* PdNi₃Ge₂ [P4mm]: RPA@r2SCAN formation energy -0.31 eV/atom
* TaNbIr6 [P-6m2], 1 + 1 superlattice: HSE (remark: doubtful: it includes the strain energy of another functional's geometry) formation energy -0.82 eV/atom
* Ag₂AsPSe₂ [P2₁/m], periodic 1/1 multilayer: PET-MAD-S 1.6 (machine-learned potential) formation energy -0.08 eV/atom
* Au₈CuAgIn₂ [Pmmm], periodic 1/1 multilayer: LDA (remark: doubtful: it includes the strain energy of another functional's geometry) formation energy -0.05 eV/atom
* FeNi₅ [Cmmm]: r²SCAN formation energy -0.08 eV/atom
* beta-Ti3Au [Pm-3n]: HSE (remark: doubtful: it includes the strain energy of another functional's geometry) formation energy -0.34 eV/atom
* B2 CoFe [Pm-3m]: RPA@PBEsol (remark: doubtful: it includes the strain energy of another functional's geometry) formation energy -0.11 eV/atom
* Sr₂Y₂CuAgSeSTe₄ [Amm2], periodic 1/1 multilayer: r²SCAN formation energy -1.56 eV/atom
* W₂HfVS₈ [Pma2], periodic 2/2 multilayer: rev-vdW-DF2 formation energy -1.04 eV/atom
* SrPd₂Al [Pmmn]: BEEF-vdW (remark: doubtful: it includes the strain energy of another functional's geometry) formation energy -0.74 eV/atom
* Ti₆O [P3̄1m]: GAM (remark: doubtful: it includes the strain energy of another functional's geometry) formation energy -0.65 eV/atom
* PtNi₄ [I4/m]: MS-B86bl formation energy -0.07 eV/atom
* CaLaCuSe₃ [P2₁/m]: GGA-PBEsol formation energy -1.52 eV/atom
* HfZrNi2Si4 [P4mm]: MACE-MPA-0 (machine-learned potential) formation energy -0.68 eV/atom
* LaRuGe [P4/nmm]: MACE-MPA-0 (machine-learned potential) formation energy -0.71 eV/atom
* CuHg₂GaSe₂S₂ [Cm], periodic 2/2 multilayer: r²SCAN formation energy -0.41 eV/atom
* SrCaAgMg [Pm], periodic 1/1 multilayer: r²SCAN formation energy -0.13 eV/atom
* ScAu [Pmma]: SevenNet-l3i5 (machine-learned potential) formation energy -0.81 eV/atom; vs experiment: ScAu (Pm-3m): formation enthalpy -152 kJ/mol, or -0.789 eV/atom
* SrNi₂Ge [R3̄m]: PET-OMat-S (machine-learned potential) formation energy -0.41 eV/atom
* Cr3Ge [P63/mmc]: optB86b-vdW formation energy 0.05 eV/atom
* TiNi₂Si₂ [I4/mmm]: GGA-PBEsol formation energy -0.69 eV/atom
* Co₆Al₅Ge [Cmmm]: GGA-PBEsol formation energy -0.54 eV/atom
* CuRuAl₂ [P4/mmm], periodic 1/1 multilayer: RPA@r2SCAN formation energy -0.52 eV/atom
* Sr₃MgSe₂S₂ [P4mm], periodic 2/2 multilayer: GGA-PBEsol formation energy -1.84 eV/atom